First-principles data

When LuMnFeO₄ in R3m is calculated with r2SCAN+U, the highest magnetic moment on any atom is 4.03 Bohr magnetons, the magnetization is 0.00 T and the min(E_non-FM) − EFM is -143 meV per magnetic atom.
When lead manganite in P2/c is calculated with r2SCAN+rVV10 (remark: the magnetic order is undecided), the highest magnetic moment on any atom is 2.51 Bohr magnetons, the magnetization is 0.49 T, the absolute value of the spin polarization at EF is 51 % and the min(E_non-FM) − EFM is 0.0 meV per magnetic atom.
When MnCoAl₂ in P4/mmm is calculated with r2SCAN, the highest magnetic moment on any atom is 2.90 Bohr magnetons, the magnetization is 0.60 T, the absolute value of the spin polarization at EF is 10 % and the min(E_non-FM) − EFM is 58 meV per magnetic atom.
When LuMnCo₄ in P6/mmm is calculated with r2SCAN, the highest magnetic moment on any atom is 3.24 Bohr magnetons, the magnetization is 1.34 T, the absolute value of the spin polarization at EF is 60 % and the min(E_non-FM) − EFM is 104 meV per magnetic atom.
When CrVBr₄ in C2/c is calculated with r2SCAN+U+rVV10, the highest magnetic moment on any atom is 3.57 Bohr magnetons, the magnetization is 0.00 T and the min(E_non-FM) − EFM is -13 meV per magnetic atom.
When Ca₂Mn₂NiAs₃ in P6₃/mmc is calculated with r2SCAN, the highest magnetic moment on any atom is 3.95 Bohr magnetons, the magnetization is 0.00 T, the absolute value of the spin polarization at EF is 0.0 % and the min(E_non-FM) − EFM is -342 meV per magnetic atom.
We ran r2SCAN+U on sodium hexafluoroferrate(III) in Fm-3m and found that its highest magnetic moment on any atom is 4.08 Bohr magnetons, its magnetization is 0.00 T and its min(E_non-FM) − EFM is -1 meV per magnetic atom.
When CsNiO2 in I-42d is calculated with r2SCAN+U, the highest magnetic moment on any atom is 1.79 Bohr magnetons, the magnetization is 0.00 T and the min(E_non-FM) − EFM is -279 meV per magnetic atom.
We ran r2SCAN on BaFe₂S₃ in Cmcm and found that its highest magnetic moment on any atom is 3.06 Bohr magnetons, its magnetization is 0.00 T and its min(E_non-FM) − EFM is -198 meV per magnetic atom. Measurements on it find an ordered moment of 1.29 μB (orthorhombic Cmcm spin ladder, for Fe, neutron diffraction).
When La₂BeCrO₆ in Fm-3m is calculated with r2SCAN, the highest magnetic moment on any atom is 1.59 Bohr magnetons and the magnetization is 0.00 T.
We ran r2SCAN on TiRe₂O₆ in C2/m and found that its highest magnetic moment on any atom is 0.48 Bohr magnetons, its magnetization is 0.00 T and its min(E_non-FM) − EFM is -75 meV per magnetic atom.
We ran r2SCAN+U on FeCrO₂ in R-3m and found that its highest magnetic moment on any atom is 2.97 Bohr magnetons, its magnetization is 1.59 T, its absolute value of the spin polarization at EF is 22 % and its min(E_non-FM) − EFM is 11.2 meV per magnetic atom.